Calculated properties

When B2NSb (R3m) is calculated with r2SCAN, the E_f is 0.76 eV/atom.
When eta-AuSn₄ (Ccce, #68) (ε_biax = +1% in the (001) plane) is calculated with WC, the mean density of states in a window of roughly ±0.2 eV centred on E_F is 0.470 states/eV per atom.
We ran r2SCAN on T′-neodymium copper oxide and found that its magnetization M is 0.82 μB per atom.
We ran r2SCAN+D3(BJ) on monoclinic In₄Ga₄SSe₇ (Pm, #6) (uniaxial strain ∥ [010]: -1.2%) and found that its hole eff. mass (directional harmonic avg.) is 0.286 m_e, its E(ε) − E(0) is 0.939 meV atom⁻¹ and its longitudinal stress in uniaxial tension (+) or compression (−) is -0.922 GPa.
When Li2Fe3TeO8 (P63mc) is calculated with PBE (remark: doubtful), the mean density of states in a window of roughly ±0.4 eV centred on E_F is 0.514 states/eV per atom.
When CuAu-ordered AISe is calculated with HSE06, the computed energy band gap is 0.71 eV. Experiment gives AgInSe2 (chalcopyrite, I-42d) a band gap of 1.24 eV (300 K).
We ran SevenNet-l3i5 (machine-learned potential) on rhombohedral Bi₂AlFeO₆ (R3, #146) and found that its Hill-averaged shear modulus G_H is 56.96 GPa, its isotropic Young's modulus in the Voigt–Reuss–Hill (VRH) scheme is 144.2 GPa, its stiffness matrix element C11 is 222.8 GPa, its stiffness matrix element C12 is 98.57 GPa, its stiffness matrix element C13 is 37.86 GPa and its stiffness matrix element C33 is 159.4 GPa.
We ran PET-MAD-S 1.6 (machine-learned potential) on tetragonal MgCu₂SnTe₄ (I4̄, #82) and found that its stiffness matrix element C44 is 25.40 GPa, its ν_VRH is 0.335, its v_L (polycrystal) is 3.545 km s⁻¹, its transverse wave speed c_T in a polycrystalline solid is 1.766 km s⁻¹ and its Debye temperature Θ_D from the average sound velocity is 189.8 K.
We ran PBEsol on B4 magnesium monoxide (pressurized to 4.5 GPa) and found that its mean atomic volume is 10.7 A^3/atom. Experimentally, MgO (Fm-3m) at ambient pressure has a volume of 9.34 Å³/atom (296 K, diffraction).
When orthorhombic ordered W₀.₅Mo₀.₅O₃ (Cmm2, #35) is calculated with SevenNet-l3i5 (machine-learned potential), the min. optical phonon freq. at Γ (imag. as negative) is -26.05 cm^-1.
When monoclinic ordered PtGe₀.₅Si₀.₅ (P2₁/m, #11) is calculated with PBEsol, the D_calc is 13.10 g/cm^3, the mean NN distance is 2.440 angstrom, the cell parameter a is 5.652 angstrom, the b-axis lattice constant is 3.654 angstrom, the c is 6.024 angstrom and the angle β between the conventional lattice vectors a and c is 90.30 degrees.
We ran PBE on In2AlP2As (P3m1) and found that its m_e* is 0.06 m_e.
We ran MACE-MPA-0 (machine-learned potential) on a sheet of HfSn₂SSe₅ (under an in-plane biaxial strain of -1.5%) and found that its E(ε) − E(0) is 4.499 meV atom⁻¹ and its average in-plane stress σ_2D (+ tensile, − compressive) is -1.167 N/m.
When hexagonal ScAl₃C₃ (P6₃/mmc, #194) (uniaxial strain ∥ [0001]: -0.5%) is calculated with CHGNet 0.3.0 (machine-learned potential), the mean atomic volume is 11.7 A^3/atom. When unstrained ScAl3C3 (P63/mmc) is measured, the volume is 11.68 Å³/atom (diffraction).
When orthorhombic FeNiB (Ima2, #46) (uniaxial strain ∥ [010]: +2.4%) is calculated with PBEsol, the magnetization M is 0.71 μB per atom.
We ran SevenNet-0 (machine-learned potential) on tetragonal MgAlCH (P4/mmm, #123) (uniaxial strain ∥ [110]: -0.75%) (remark: doubtful: it relaxed to a cell whose proportions differ from the given one's by over 8%; without LO-TO splitting) and found that its ω_max(Γ) is 1148 cm^-1.
We ran PET-MAD-S 1.6 (machine-learned potential) on rhombohedral LiAu (lithium auride) (R3̄m, #166) and found that its total-energy difference E − E_P2/m is 60.13 meV atom⁻¹.
We ran rigid-ion Morse (force field) on ZnSnO3 (C2/m) (+2% uniaxial strain along [010]) and found that its mean atomic volume is 12.2 A^3/atom.
We ran BLYP on AuAgZn2 (Fm-3m) (+0.8% biaxial strain in the (001) plane) (remark: doubtful) and found that its E(ε) − E(0) is -1.974 meV atom⁻¹.
We ran PBEsol on monoclinic SrZrNi₄P₄ (C2/m, #12) (ε_biax = -0.5% in the (100) plane) and found that its mean atomic volume is 13.6 A^3/atom.
We ran r2SCAN on monoclinic Ge₂ZrTiO₈ (P2, #3) and found that its minimum distance from Ge to its nearest neighbors is 1.865 angstrom and its maximum distance from Ge to its first-shell neighbors is 1.990 angstrom.
We ran HSE06@PBE on monoclinic SiO₂ (silicon(IV) oxide) (Cc, #9) (pressurized to 2 GPa) and found that its computed smallest direct gap is 7.652 eV. In experiments on SiO2 (P42/mnm) at ambient pressure, the optical gap is 8.75 eV (single crystal, 290 K, optical absorption threshold).
We ran SevenNet-l3i5 (machine-learned potential) on cubic PdNi₂Sn (Fm3̄m, #225) and found that its min. optical phonon freq. at Γ (imag. as negative) is 132.4 cm^-1.
When tetragonal HfZrGe₂O₈ (I4̄, #82) (-3% biaxial strain in (001), no Poisson relaxation) is calculated with PBEsol (remark: doubtful), the hole eff. mass (directional harmonic avg.) is 1.347 m_e.
We ran r2SCAN on Re2Mn4O9 (P-3c1) and found that its magnetization M is 0.00 μB per atom.
We ran PET-MAD-S 1.6 (machine-learned potential) on monoclinic WMoP₃N (Cm, #8) and found that its mean atomic volume is 13.5 A^3/atom.
We ran CHGNet 0.3.0 (machine-learned potential) on SrCaTi2O6 (I-42m) (-0.5% uniaxial strain along [110]) and found that its mean atomic volume is 11.9 A^3/atom.
When rhombohedral ordered PbSe₀.₂₅Te₀.₇₅ (R3̄m, #166) (uniaxial strain ∥ [112̄0]: +1.5%) is calculated with rev-vdW-DF2, the E(ε) − E(0) is 1.094 meV atom⁻¹ and the longitudinal stress in uniaxial tension (+) or compression (−) is 0.683 GPa.
We ran PBE+D3 on hexagonal Ba₂Ag₂PBi (P6̄m2, #187) and found that its E_f is -0.66 eV/atom.
When α-scandium is calculated with PBE, the min. optical phonon freq. at Γ (imag. as negative) is 133.4 cm^-1.
We ran PET-OMat-S (machine-learned potential) on Zn2SSe (P3m1) and found that its mean atomic volume is 21.9 A^3/atom.
When trigonal RuRhCo₂ (P3m1, #156) (+1.5% biaxial strain in (0001), no Poisson relaxation) is calculated with LDA, the mean density of states in a window of roughly ±0.2 eV centred on E_F is 1.082 states/eV per atom, the mean Fermi velocity ⟨v_F⟩ is 3.586 10⁵ m/s, the spin polarization near E_F is -4.73 %, the maximum local spin moment is 1.510 μB, the E(ε) − E(0) is 11.00 meV atom⁻¹ and the direction-averaged in-plane stress σ_ip (positive for tension) is 9.875 GPa.